Calculated properties

[PET-OMat-S (machine-learned potential)] trigonal CrMnPBi (P3m1, trigonal): polycrystalline shear modulus in the Voigt-Reuss-Hill approximation = 34.03 GPa, E_VRH = 86.49 GPa, elastic stiffness coefficient c11 = 98.50 GPa, elastic stiffness coefficient c12 = 50.87 GPa, elastic stiffness coefficient c13 = 33.84 GPa, elastic stiffness coefficient c33 = 132.7 GPa
[GLLB-SC] monoclinic Cd3ZnS3Se (Pm, monoclinic), uniaxial strain ε = +2.25% along [010]: hole effective mass mh* harmonically averaged over directions = 0.498 mₑ
[PBE+U] K3Gd3AlAs4 (P63mc): total magnetic moment per atom = 2.18 μB/atom
[PBE] tetragonal BaPbHf2O6 (P4/mmm, tetragonal): mean atomic volume = 14.6 Å³/atom
[bond-order (force field)] tetragonal Cd5Se2Te3 (I-4m2, tetragonal), external pressure of 3 GPa: mean atomic volume = 29.3 Å³/atom
[PBEsol] tetragonal CdInGaSe4 (I-4, tetragonal), -3% biaxial strain parallel to (110): theoretical minimum direct energy gap = 0.888 eV
[PBEsol] BaMnPAs (I4/mmm) (remark: doubtful): D(E) averaged from about 0.2 eV below to about 0.2 eV above EF = 0.413 states/eV per atom
[PBEsol] orthorhombic MnNi (Amm2, orthorhombic): mean atomic volume = 10.7 Å³/atom; vs experimental value: MnNi (P4/mmm): volume = 11.89 Å³/atom (diffraction)
[r2SCAN] monoclinic IrPtNi2Si4 (Pm, monoclinic), uniaxial strain ε = -0.5% along [001]: mean atomic volume = 13.4 Å³/atom
[PBEsol] GaInN2 (P3m1): mean atomic volume = 13.4 Å³/atom
[PBE] Sn2ZrPbO6 (P4/mmm): conduction-band effective mass = 0.26 mₑ
[r2SCAN] NaMgVO4 (Cmcm): total magnetic moment per atom = 0.00 μB/atom
[MACE-MPA-0 (machine-learned potential)] monoclinic TiAl3N4 (Pm, monoclinic): bulk modulus B0 = 166 GPa
[PBEsol] cubic PbNbO3 (Pm-3m, cubic), -1.2% biaxial strain parallel to (001): mean atomic volume = 13.0 Å³/atom
[PBE] hexagonal Be3InPAs2 (P-6m2, hexagonal): ΔHf = -0.03 eV/atom
[GW (G₀W₀@LDA)] trigonal Cs2PtC2 (P-3m1, trigonal): theoretical minimum direct energy gap = 1.928 eV